Simulation summary

formula & symmetry & case & functional & remark & result & experimental value \\
\hline
K1 S2 Sb1 & C2/c, #15 & - & PBEsol & without LO-TO splitting & maximum zone-center phonon frequency (no LO-TO splitting) 321 cm^-1 & - \\
Cd1 Ga4 P4 S1 & R3m, #160 & - & HSE06 & - & calculated VBM–CBM gap 2.38 eV & - \\
L12 Au₃Ni & - & - & PBEsol & - & free-carrier plasma energy averaged over all directions 5.933 eV; orientation-averaged ρλ product 9.251 10⁻¹⁶ Ω m² & - \\
Cu2 Ta1 Ti1 & P6̄m2, #187 & - & rev-vdW-DF2 & doubtful: it includes the strain energy of another functional's geometry & formation energy from the elements 0.19 eV/atom & - \\
Mo1 S2 Se2 V1 & P3m1, #156 & P = 4 GPa & rVV10 & - & calculated VBM–CBM gap 0.00 eV & - \\
Cu2 Li2 S4 Ti1 & I4̄2m, #121 & - & PBEsol & - & Debye temperature from elastic constants 306.2 K & - \\
Pt1 S3 Se3 Zr2 & P3m1, #156 & - & vdW-DF3-opt2 & - & calculated VBM–CBM gap 0.20 eV & - \\
Cu1 S3 Sr2 & Immm, #71 & - & HSE06 & - & calculated VBM–CBM gap 0.00 eV & - \\
Bi2 La2 P1 Sb1 Y2 & P2/m, #10 & - & LDA & - & DOS within ~0.2 eV of EF 0.164 states/eV per atom & - \\
MgAu2ZnIn & P3m1 & - & AM05 & doubtful: it includes the strain energy of another functional's geometry & formation energy from the elements -0.32 eV/atom & - \\
In5GaAl2O12 & P1 & +3% biaxial strain in the (100) plane & PBEsol & - & calculated direct band gap 1.746 eV & - \\
As2 Cu3 K3 & R3̄m, #166 & - & r2SCAN & - & formation energy from the elements -0.39 eV/atom & - \\
Xe & P6₃/mmc, #194 & P = 3 GPa & rVV10 & - & volume per atom 43.0 A^3/atom & - \\
Mg3 Nb2 O8 & R3̄m, #166 & - & PBEsol & - & calculated VBM–CBM gap 4.49 eV & - \\
zinc-blende AlSb & - & P = 1 GPa & DD-RSH-CAM & - & calculated direct band gap 2.163 eV & AlSb (F-43m) at ambient pressure: smallest direct gap = 2.22 eV \\
Cu1 Mo1 Pt2 & P4/mmm, #123 & - & WC & - & DOS within ~0.2 eV of EF 0.533 states/eV per atom; mean Fermi velocity ⟨vF⟩ 5.292 10⁵ m/s & - \\
O4 Pb1 Sr3 & Pm3̄m, #221 & - & TASK & - & hole eff. mass (directional harmonic avg.) 0.216 m_e & - \\
Ca1 Cs1 H4 Rb1 & I4mm, #107 & strained +3% in shear between [100] and [001] & r2SCAN & - & softest optical mode frequency at q = 0 (negative if unstable) 53.67 cm^-1; ε∞ (isotropic average) 2.908; polarization-averaged long-wavelength refractive index 1.705 & - \\
chalcopyrite MgGeP₂ & - & - & r²SCAN-L & - & volume per atom 21.9 A^3/atom & - \\
Ag3 Cu5 & Amm2, #38 & - & PBEsol & - & formation energy from the elements 0.11 eV/atom & - \\
Cd2 Fe3 Si1 & R3̄m, #166 & - & WC & - & DOS within ~0.2 eV of EF 0.800 states/eV per atom; spin polarization ratio near the Fermi energy -56.47 %; maximum atom-resolved spin moment 2.124 μ_B & - \\
Au2 In1 Sr1 & R3̄m, #166 & - & LDA & - & calculated VBM–CBM gap 0.00 eV & - \\
FeSi-type RuSi & P213 & +3% uniaxial strain along [001], other dimensions held & CHGNet 0.3.0 (machine-learned potential) & without LO-TO splitting & maximum zone-center phonon frequency (no LO-TO splitting) 225 cm^-1 & - \\
C1 Mo2 & P3̄m1, #164 & (101̄0) plane strained biaxially by -1.5% & WC & - & DOS within ~0.2 eV of EF 0.459 states/eV per atom; mean Fermi velocity ⟨vF⟩ 6.503 10⁵ m/s; E(ε) − E(0) 10.07 meV atom⁻¹; avg. in-plane stress (+ = tension) -9.030 GPa & - \\